Simulation summary

ordered Sn₀.₂₅Si₀.₂₅Ge₀.₅ (C2/m, #12) ((001) plane strained biaxially by +1%) was studied in GGA-PBE, where its maximum distance from Ge to its first-shell neighbors equals 2.694 angstrom and its out-of-plane strain normal to (001) equals -0.597 %.
LuYOsMg (F4̄3m, #216) (ε_[110] = +1.6%, uniaxial) was studied in r²SCAN, where its volume equals 21.4 Å³/atom.
Within PET-OMat-S (machine-learned potential), Li3As (P63/mmc) (on the lattice of Li3P) is found to have a second-order elastic constant C44 of 25.54 GPa.
Within GGA-PBEsol, MnNbO₄ (Cmmm, #65) (remark: not the ground state) is found to have a largest local spin magnetic moment μ_spin of 3.544 μB.
PtNi₃SiGe₃ (Pm, #6) ((001) plane strained biaxially by -1.2%) was studied in GGA-PBE, where its near-Fermi-level density of states (DOS, window half-width ≈ 0.2 eV) equals 0.347 states/eV per atom.
Within GGA-PBE, SrZn₂P₂ (P3̄m1, #164) (applied [112̄0]–[0001] shear of +4.5%) is found to have a hole effective mass (harmonic mean over directions) of 0.238 m_e.
Within HSE06@PBE, SnGeSi2O8 (Pm) (-1% biaxial strain in the (001) plane) is found to have a calculated minimum direct energy gap of 4.339 eV.
MgCdZnTe₃ (P3m1, #156) was studied in SevenNet-0+D3(BJ) (machine-learned potential), where its volume equals 31.9 Å³/atom.
Within PET-OMat-S (machine-learned potential), β-lithium gallate is found to have a volume of 11.2 Å³/atom. Measurements on LiGaO2 (Pna21) find a volume of 10.75 Å³/atom (diffraction).
TiSiO₄ (titanium orthosilicate) (Cmmm, #65) was studied in r²SCAN, where its hole effective mass (harmonic mean over directions) equals 1.755 m_e, its VRH shear modulus G equals 161.1 GPa, its polycrystalline Young's modulus (Hill) equals 402.8 GPa, its isotropic Poisson ratio (VRH) equals 0.251 and its longitudinal sound speed in the polycrystalline material equals 10.66 km/s.
Within revPBE, ordered Mg₀.₅Zn₀.₅Te (P3m1, #156) ((112̄0) plane strained biaxially by +4.5%) is found to have a strain energy of 26.88 meV atom⁻¹ and a mean biaxial stress (tension positive) of 2.838 GPa.
wurtzite zinc sulfide was studied in PET-OMat-S (machine-learned potential), where its formation energy equals -0.82 eV/atom. As measured, ZnS (phase not stated) has a formation enthalpy of -205 kJ/mol, or -1.06 eV/atom (298 K).
rock-salt niobium carbide ((001) plane strained biaxially by +1.5%) was studied in GGA-PBEsol, where its near-Fermi-level density of states (DOS, window half-width ≈ 0.2 eV) equals 0.381 states/eV per atom and its Fermi velocity averaged over the Fermi surface equals 7.875 10⁵ m/s.
EuSrSeTe (R3m, #160) was studied in SCAN (remark: doubtful: it includes the strain energy of another functional's geometry), where its formation energy equals -2.08 eV/atom.
Ba2SrZr2SnO9 (P3m1) (at 16 GPa) was studied in GGA-PBEsol, where its calculated minimum direct energy gap equals 4.296 eV.
Within r²SCAN, BaSrZr₂O₆ (P4/mmm, #123) (at 4.5 GPa) is found to have a relative volume variation of -2.545 %.
Within MACE-MPA-0 (machine-learned potential), YAu₂Si₂ (I4/mmm, #139) is found to have a formation energy of -0.56 eV/atom.
In3As2Sb (P3m1) was studied in PBE0 (remark: doubtful: the step to a band edge, which was taken from another method's bands, may not hold here), where its calculated minimum direct energy gap equals 0.438 eV.
Si (Ia-3) was studied in Tersoff (force field), where its volume equals 18.3 Å³/atom. As measured, it has a volume of 18.26 Å³/atom (diffraction).
zinc-blende gallium arsenide (F4̄3m, #216) ((001) plane strained biaxially by +2%) was studied in GGA-PBE, where its lowest optical-branch frequency at the BZ center (negative for an imaginary mode) equals 243.4 cm⁻¹.
Within PBE+U, LiBiVO4 (Imma) is found to have a largest local spin magnetic moment μ_spin of 1.080 μB.
Ta₂O₅ (tantalum pentoxide) (Cmmm, #65) (ε_[010] = +2%, uniaxial) was studied in GGA-PBE, where its length of lattice vector a equals 3.823 angstrom, its unit-cell parameter b equals 13.40 angstrom, its c equals 3.885 angstrom, its volumetric mass density equals 7.371 g cm⁻³, its mean distance to the closest neighbouring atom equals 1.951 angstrom and its min. Ta–1NN distance equals 1.926 angstrom. Measurements on unstrained Ta2O5 (tetragonal (high)) find a density of 8.5 g/cm³.
InAlAsSb (Pmm2, #25) was studied in GGA-PBE, where its formation energy equals -0.22 eV/atom.
AgCrMn₃O₈ (C2/m, #12) was studied in GGA-PBEsol, where its largest local spin magnetic moment μ_spin equals 2.711 μB.